Simulation summary

According to rev-vdW-DF2, AlCl3 (aluminum chloride) (space group C2/m, monoclinic) has a volume of 22.2 Å³ per atom. In experiments on it, the volume is 22.09 Å³/atom (diffraction).
At the r²SCAN level, TcAs (technetium arsenide) (space group P-62c, hexagonal) shows a volume of 15.9 Å³ per atom.
According to r²SCAN+rVV10, CsNaZrI6 (cesium sodium zirconium iodide) (space group P312, trigonal) has a volume of 48.5 Å³ per atom.
According to HSE06, TlCuSi2As4 (space group I-4, tetragonal) has a volume of 22.6 Å³ per atom.
At the r²SCAN+rVV10 level, KPd2H4 (potassium palladium hydride) (space group I4/mmm, tetragonal) shows a volume of 15.1 Å³ per atom.
At the r²SCAN+rVV10 level, Mn3GeTe4 (space group R-3m, rhombohedral) shows a volume of 24.7 Å³ per atom.
At the r²SCAN+rVV10 level, AgScSe2 (silver scandium selenide) (space group P-3m1, trigonal) shows a volume of 21.4 Å³ per atom.
At the r²SCAN+rVV10 level, PbI2 (lead iodide) (space group I41/amd, tetragonal) shows a volume of 43.4 Å³ per atom. When PbI2 (R-3m) is measured, the volume is 41.84 Å³/atom (diffraction).
At the r²SCAN+rVV10 level, Cs2S2O3·H2O (space group C2/m, monoclinic) shows a volume of 17.6 Å³ per atom.
At the r²SCAN level, intermetallic Hf3Rh4 (space group R-3, rhombohedral) shows a volume of 16.6 Å³ per atom.
According to r²SCAN, CaSnN2 (calcium tin nitride) (space group Pna21, orthorhombic) has a volume of 16.5 Å³ per atom.
At the r²SCAN level, K2CoH5 (space group P4/mmm) shows a volume of 14.1 Å³ per atom.